Computed values

When Cs2SrMg2S4 [C2/m] (+1.6% biaxial strain in the (001) plane) is calculated with MACE-MPA-0+D3(BJ) (machine-learned potential), the volume is 29.9 Å³ per atom.
When Mn$_{2}$Au$_{3}$ [I4/mmm] is calculated with HSE12 (remark: not the ground state), the density of states within about 0.2 eV of the Fermi level is 0.278 states/eV per atom, the spin polarisation near the Fermi level is -13.47 % and the largest spin moment on one atom is 4.522 μB.
When Al$_{3}$ScN$_{4}$ [P3m1] is calculated with GW (G0W0 from LDA), the theoretical smallest direct gap is 4.432 eV.
When Pt$_{2}$NbCd [P4/mmm] is calculated with optB86b-vdW, the volume is 16.7 Å³ per atom.
When K2CaCd2Te4 [C2/m] is calculated with HSE06 hybrid DFT, the theoretical band gap is 2.10 eV.
When TiBaP$_{2}$S$_{8}$ [P-3] is calculated with MGGAC, the hole mass (harmonic mean over directions) is 1.112 m_e.
When Lu$_{2}$YMgO [P4/mmm] is calculated with r2SCAN meta-GGA, the density is 7.480 g/cm³, the mean distance to the nearest neighbour is 2.555 Å, the lattice constant a is 4.693 Å, the lattice constant c is 4.829 Å and the mean distance from the Lu site to its 2 nearest neighbours is 2.347 Å.
When AlGaAsSb [P3m1] is calculated with DFT-LDA, the volume is 25.0 Å³ per atom.
We ran r2SCAN+D3(BJ)-ATM on KLaO2 [P63/mmc] and found that its static permittivity is 16.9.
When TlOsOCl$_{4}$ [C2/m] (+2% biaxial strain parallel to (100)) is calculated with r2SCAN+rVV10, the lowest optical phonon at the zone centre (negative if imaginary) is 38.94 cm⁻¹.
Measurements on unstrained Ti3La4O12 (R-3) find a band gap of 3.95 eV (powder, diffuse reflectance onset). We ran HSE06 hybrid DFT on Ti$_{3}$La$_{4}$O$_{12}$ [R-3] (+1.5% biaxial strain parallel to (0001)) and found that its theoretical band gap is 4.43 eV.
We ran HSE06 hybrid DFT on Al$_{2}$Cu$_{3}$ScO$_{6}$ [P-3m1] and found that its theoretical smallest direct gap is 3.510 eV.
When RuRbKO$_{2}$Cl$_{4}$ [I-4m2] is calculated with MACE-MPA-0 (machine-learned potential), the volume is 29.0 Å³ per atom.
When FeKF$_{6}$ [R-3m] is calculated with r2SCAN meta-GGA, the volume is 13.8 Å³ per atom.
When Cs2GeCl5Br [I4mm] (+0.8% uniaxial strain along [110]) is calculated with HISS, the lowest optical phonon at the zone centre (negative if imaginary) is 41.54 cm⁻¹.
We ran GGA-PBEsol on RhRu$_{3}$ [P6$_{3}$/mmc] and found that its resistivity at 300 K is 8.4 μΩ cm.
We ran PET-OMat-S (machine-learned potential) on Ni$_{5}$Mn [P2/m] and found that its volume is 11.1 Å³ per atom.
We ran r2SCAN meta-GGA on SnAg$_{2}$Ba$_{2}$As [P-6m2] and found that its resistivity from phonons at 300 K (in the basal plane) is 34.75 μΩ cm, its resistivity from phonons at 300 K (along c) is 4603 μΩ cm, its electron-phonon coupling constant λ is 0.430 and its electrons' mean free path at 300 K is 10.27 nm.
We ran HSE06+D3(BJ) on Sn$_{2}$HfS$_{3}$Se$_{3}$ [R3] and found that its theoretical band gap is 1.15 eV.
We ran HSE06 hybrid DFT on Sr$_{2}$La$_{2}$S$_{3}$OCl$_{2}$ [Pm] and found that its theoretical band gap is 4.03 eV.
We ran r2SCAN meta-GGA on Al$_{2}$In$_{3}$P$_{5}$ [I-4m2] and found that its lowest optical phonon at the zone centre (negative if imaginary) is 58.90 cm⁻¹, its mean electronic relative permittivity is 8.593 and its long-wavelength refractive index (mean over directions) is 2.931.
We ran GGA-PBEsol on HfZrRh2As2 [R3m] and found that its theoretical band gap is 0.88 eV.
We ran r2SCAN meta-GGA on Ca$_{2}$MgF$_{6}$ [P-31m] ([0001] axis strained uniaxially by +3%) and found that its theoretical smallest direct gap is 7.749 eV.
We ran PBEsol+SOC on TiSeTe [P3m1] (using the MnSeTe cell parameters) and found that its theoretical band gap is 0.00 eV.
We ran r2SCAN+D3(BJ) on ZrSn$_{2}$Se$_{6}$ [R-3] (-3.6% biaxial strain parallel to (0001)) and found that its strain normal to the (0001) plane is 2.448 %.
When Zr$_{2}$B [R3m] is calculated with GGA-PBEsol, the volume is 16.5 Å³ per atom.
We ran DFT-LDA on GaCsAsH [P3m1] and found that its energy of formation is -0.42 eV per atom.
When ZnCu$_{3}$Ag$_{2}$ [P4/mmm] is calculated with GGA-PBEsol, the lowest optical phonon at the zone centre (negative if imaginary) is 80.09 cm⁻¹.
We ran DFT-LDA on HfNb2Te6 [P-31m] and found that its volume is 25.6 Å³ per atom.
We ran HSE06 hybrid DFT on Cd$_{4}$Mo [Im-3m] and found that its elastic constant C44 is 33.69 GPa, its largest spin moment on one atom is 3.096 μB, its Poisson's ratio (Hill average) is 0.296, its longitudinal speed of sound in a polycrystal is 3.241 km/s, its transverse speed of sound in a polycrystal is 1.745 km/s and its elastic Debye temperature is 189.8 K.
When Zn$_{4}$AuCuLa$_{2}$Ge$_{2}$ [Amm2] is calculated with r2SCAN meta-GGA, the volume is 19.5 Å³ per atom.
When SnAg$_{2}$MgS$_{4}$ [I-42m] (using the MgAg$_{2}$SnSe$_{4}$ cell parameters) is calculated with HSEsol, the theoretical band gap is 1.41 eV.